First-principles data

Q: What does GGA-PBE give for a (11-20) film of CoAg (about 8 Å thick ({110} on the underlying cubic axes), with Ru for the outermost Ag)?
A: The net magnetization is 1.28 Bohr magnetons per atom.

Task: estimate the LAK result for La6TiVO12 (P-62m).
Answer: net magnetization 0.10 Bohr magnetons per atom

Task: estimate the GGA-PBEsol result for the (111) surface of L12 MnPt3 (Pm-3m) (6.7 Å film).
Answer: net magnetization 1.11 Bohr magnetons per atom

Q: What does GGA-PBE give for CaIrO3 (Cmcm)?
A: The net magnetization is 0.15 Bohr magnetons per atom.
As measured, CaIrO3 (Cmcm) has a saturation moment per atom of 0.008 μB (polycrystal, 5 K, SQUID magnetometry).

Task: estimate the GGA-PBE result for the (110) surface plane of RuFe₂Ni intermetallic (P4/mmm) (film 8.4 angstroms in thickness).
Answer: net magnetization 1.72 Bohr magnetons per atom

Q: What does GGA-PBE give for the (001) surface plane of huebnerite WMnO₄ (film 10.0 angstroms in thickness)?
A: The net magnetization is 0.83 Bohr magnetons per atom.

Task: estimate the GGA-PBEsol result for the (110) surface plane of CoAgAl₂ intermetallic (P4/mmm) (film 6.0 angstroms in thickness).
Answer: net magnetization 0.09 Bohr magnetons per atom

Q: What does GGA-PBEsol give for the (100) surface plane of calcium manganese iron arsenide (CaMnFeAs₂) (I4̄m2) (film 3.8 angstroms in thickness)?
A: The net magnetization is 0.98 Bohr magnetons per atom.

Task: estimate the r²SCAN result for the (110) surface plane of iron boride (FeB) (I4₁/amd) (film 4.1 angstroms in thickness).
Answer: net magnetization 0.98 Bohr magnetons per atom

Task: estimate the optB88-vdW result for the (100) surface plane of CoNiCu intermetallic (Imm2) (film 3.7 angstroms in thickness).
Answer: net magnetization 0.82 Bohr magnetons per atom

Task: estimate the RPBE result for the (100) surface plane of RuIrCo intermetallic (Imm2) (film 6.7 angstroms in thickness).
Answer: net magnetization 0.56 Bohr magnetons per atom

Q: What does r²SCAN give for D03 GaFe₃?
A: The net magnetization is 1.81 Bohr magnetons per atom.

Task: estimate the LDA result for the (110) surface of Co (Fm-3m) (6.1 Å film).
Answer: net magnetization 1.70 Bohr magnetons per atom

Q: What does LDA give for the (11-20) surface of NiAs-type CrTe (P63/mmc) (8.1 Å film)?
A: The net magnetization is 1.75 Bohr magnetons per atom.

Q: What does GGA-PBEsol give for MnAu2 (I4/mmm)?
A: The net magnetization is 1.32 Bohr magnetons per atom.
In experiments on it, the saturation moment per atom is 1.16 μB (in a saturating field, field-induced ferromagnetic state, above 20 kOe).

Task: estimate the GGA-PBE result for MnFePdNi₅ intermetallic (Amm2).
Answer: net magnetization 1.22 Bohr magnetons per atom

Task: estimate the GGA-PBEsol result for BaSrZrMnO6 (Pmmm) (remark: not the ground state).
Answer: net magnetization 0.30 Bohr magnetons per atom

Task: estimate the GGA-PBE result for L12 PdCo₃.
Answer: net magnetization 1.44 Bohr magnetons per atom

Q: What does LDA (VWN) give for the (111) surface plane of L12 FePd₃ (film 4.4 angstroms in thickness)?
A: The net magnetization is 1.03 Bohr magnetons per atom.

Task: estimate the GGA-PBE result for the (11-20) surface of CoCu (P-6m2) (7.4 Å film).
Answer: net magnetization 0.82 Bohr magnetons per atom

Q: What does LDA give for CoNi intermetallic (R3̄m)?
A: The net magnetization is 1.11 Bohr magnetons per atom.
Experiment gives Co0.5Ni0.5 (alloy, fcc, Fm-3m) a saturation moment per atom of 1.173 μB (298 K).

Q: What does r²SCAN give for a (0001) slab of HfTi₃ intermetallic (thickness ≈ 9 Å, In substituted for the outermost Hf)?
A: The net magnetization is 0.37 Bohr magnetons per atom.

Q: What does r²SCAN give for CoPt₃Ni₂ intermetallic (P4/mmm)?
A: The net magnetization is 0.81 Bohr magnetons per atom.

Q: What does GGA-PBE give for barium niobium ruthenium oxide (Ba₂NbRuO₆) (Fm3̄m)?
A: The net magnetization is 0.10 Bohr magnetons per atom.